According to GFN1-xTB (tight binding), MnP-type NiSi ((001) biaxial strain, ε = -1%) (remark: doubtful: it relaxed to a cell whose proportions differ from the given one's by over 8%) has a volume per atom of 14 Å³ per atom. When unstrained NiSi (Pnma) is measured, the volume is 12.10 Å³/atom (diffraction).

At the PBE level, B2CoNi (space group #123) shows an unscreened plasma frequency along c of 5.431 eV, a product of resistivity and electron mean free path, averaged over directions of 7.528 10⁻¹⁶ Ω m², a resistivity–mean free path product in the basal plane of 6.761 10⁻¹⁶ Ω m² and a ρ_0λ along c of 9.740 10⁻¹⁶ Ω m².

According to PBE, HfSn3O8 (space group #115) (at the lattice parameters of HfZr3O8) has an average distance from each atom to its closest neighbor of 2.059 Å and an average Sn-site bond length (4 nearest neighbors) of 2.064 Å.

At the PBE level, ScYN2 (space group #123) (at the lattice parameters of ScInN2) (remark: doubtful) shows a minimum optical phonon frequency ω_min at the Γ point (imaginary modes negative) of -145.7 cm-1.

According to r2SCAN, CoFe2Ni (space group P3m1) (on the lattice of CoPd2Ni) has a calculated band gap of 0.0 eV.

According to PBEsol, ordered W0.5Mo0.5N (space group #194) has a minimum optical phonon frequency ω_min at the Γ point (imaginary modes negative) of 79.99 cm-1.

At the PBE level, AgAs2 (space group #58) shows an E_f of 0.2 eV atom⁻¹.

At the r2SCAN level, MoAg (space group #65) (+1.2% uniaxial deformation along [100]) shows a calculated band gap of 0.0 eV.

At the PBEsol level, AuZnAl (space group #216) shows a B_0 of 107 GPa.

At the PBE+D3(BJ) level, ZrTi3N4Cl4 (space group Cmm2) shows a volume per atom of 17 Å³ per atom.

At the r2SCAN level, Al2BiAs (space group #115) shows an E_f of -0.3 eV atom⁻¹.

At the r2SCAN+rVV10 level, Pt2Co2SiTi3 (space group #6) shows an electronic density of states near the Fermi level (within about 0.2 eV) of 0.514 states/eV per atom.

At the PBEsol level, Cd8S2Se3Te3 (space group #6) (remark: doubtful: the gap is so narrow that the bands may be inverted) shows a conduction-band effective mass of 0.06 m_0.

At the PBE0@PBE level, Ge3N4 (space group I-43d) (+1.5% biaxial strain in the (111) plane) shows a calculated band gap of 3.7 eV.

According to PBEsol, TiSiC2 (space group #156) (remark: doubtful: it includes the strain energy of another functional's geometry) has an E_f of -0.1 eV atom⁻¹.

At the optB86b-vdW level, ordered IrGe0.25Si0.75 (space group #6) shows a calculated band gap of 0.0 eV.

At the PBEsol level, HgBaBi (space group #187) shows a volume per atom of 35 Å³ per atom.

At the PBEsol level, K3Ta2NbO9 (space group #123) ([100]–[001] shear strain: +6.75%) (remark: doubtful) shows a direction-averaged hole mass m_h (harmonic mean) of 1.435 m_0.

According to r2SCAN+rVV10, La2TiFeO6 (space group P4/mmm) has an electronic density of states near the Fermi level (within about 0.2 eV) of 0.236 states/eV per atom, a spin polarisation in the vicinity of the Fermi level of -66.26 % and a largest atomic spin magnetic moment of 3.690 Bohr magnetons.

According to optB88-vdW, Sb4NCl (space group #156) has an electronic density of states near the Fermi level (within about 0.4 eV) of 0.387 states/eV per atom.

At the GW (G0W0@PBE) level, LaSbSc2O6 (space group #155) shows a calculated E_g (direct) of 1.757 eV.

At the PBEsol level, Nb2O5 (space group #55) shows a minimum optical phonon frequency ω_min at the Γ point (imaginary modes negative) of 54.95 cm-1, a relative permittivity ε_r (electronic contribution, averaged over directions) of 4.427 and a static refractive index n(0) averaged over directions of 2.104. As measured, Nb2O5 (B, C2/c) has a refractive index of 2.64 (at 632.8 nm).

According to MACE-MPA-0 (machine-learned potential), MnFePt6 (space group #123) has a Hill shear modulus of 91.17 GPa, an E_VRH of 242.5 GPa, a second-order elastic constant C11 of 329.9 GPa, a second-order elastic constant C12 of 192.5 GPa, a second-order elastic constant C13 of 192.4 GPa and a second-order elastic constant C33 of 325.4 GPa.

According to r2SCAN, LiSr2Mn3O6 (space group #69) has a total magnetic moment per atom of 0.8 μ_B/atom.